Computed values

Crystal	Space group	System	Method	Remark	Result	lab value
wurtzite CdSe	P63mc	-	r2SCAN+D3(BJ)	-	theoretical band gap 1.1 eV	band gap = 1.7 eV (bulk)
AlGaInP3	P3m1	-	GGA-PBEsol	-	energy of formation -0.4 eV per atom	-
BaO6SrZr2	Amm2	-	DFT-LDA	-	mean electron mass 0.56 electron masses	-
In6AlPAs6	Cm	-	SevenNet-0+D3(BJ) (machine-learned potential)	-	lowest optical phonon at the zone centre (negative if imaginary) 39.03 cm⁻¹	-
CdTiO3	Pnma	-	GGA-PBEsol	-	energy of formation -2.3 eV per atom	CdTiO3 (R-3): formation enthalpy = -2.551 eV/atom (298 K, Barin's thermochemical tables)
GaAl3N4	P3m1	-1.6% uniaxial strain along [0001]	GGA-PBEsol	without LO-TO splitting	top optical phonon 816 cm⁻¹	-
Ge3W5	P63/mcm	-0.5% biaxial strain in the (10-10) plane	r²SCAN	-	density of states within about 0.4 eV of the Fermi level 0.653 states/eV per atom	-
NbTaMo2	Fm-3m	-	PET-OMat-S (machine-learned potential)	-	volume 17 Å³ per atom	-